DFT results

We ran hybrid DFT (HSE06) on cubic Mo3Zn2N (P4132) and found that its calculated band gap is 0.0 eV.
We ran hybrid DFT (HSE06) on monoclinic Rb2SiTe3 (C2/m) and found that its calculated band gap is 1.6 eV.
We ran DFT (r2SCAN) on tetragonal Li2CuAl4Si2 (I4/mmm) and found that its calculated band gap is 0.0 eV.
When orthorhombic rubidium auride (RbAu) (Cmcm) is calculated with optB86b-vdW, the calculated band gap is 0.2 eV.
When monoclinic B5C2N5 (P2/c) is calculated with hybrid DFT (HSE06), the calculated band gap is 2.4 eV.
We ran hybrid DFT (HSE06) on monoclinic Mg7Ti10N18 (C2) and found that its calculated band gap is 1.3 eV.
We ran hybrid DFT (HSE06) on orthorhombic CdZnSeS (Pca21) and found that its calculated band gap is 2.3 eV. As measured, Cd0.5Zn0.5S0.5Se0.5 (wurtzite, P63mc) has a band gap of 2.43 eV (film, 300 K, optical transmission).
When Y4Al3Cr3F30 (R-3) is calculated with hybrid DFT (HSE06), the calculated band gap is 5.5 eV.
We ran DFT (r2SCAN) on CsSc2ZrAsTe3 (R3m) and found that its calculated band gap is 0.0 eV.
When orthorhombic silver aluminate is calculated with hybrid DFT (HSE06), the calculated band gap is 2.4 eV. Measurements on AgAlO2 (Pna21) find a band gap of 2.83 eV.
We ran an optimally tuned hybrid with spin-orbit coupling on La12BiNb3O28 (Pm) and found that its calculated band gap is 4.4 eV.
We ran DFT (r2SCAN) on tetragonal Ti12Co14Al33 (P4/mmm) and found that its calculated band gap is 0.0 eV.
We ran DFT (r2SCAN) on NiHf11O24 (P-1) (no spin) and found that its calculated band gap is 1.2 eV.
We ran hybrid DFT (HSE06) on orthorhombic LaAg2GaSe4 (I222) and found that its calculated band gap is 0.8 eV.
We ran r2SCAN+rVV10 on cubic indium phosphide (F-43m) and found that its calculated band gap is 1.1 eV. When it is measured, the band gap is 1.34 eV (298 K).
When La3O3(O2)2 (C2/m) is calculated with hybrid DFT (HSE06), the calculated band gap is 2.1 eV.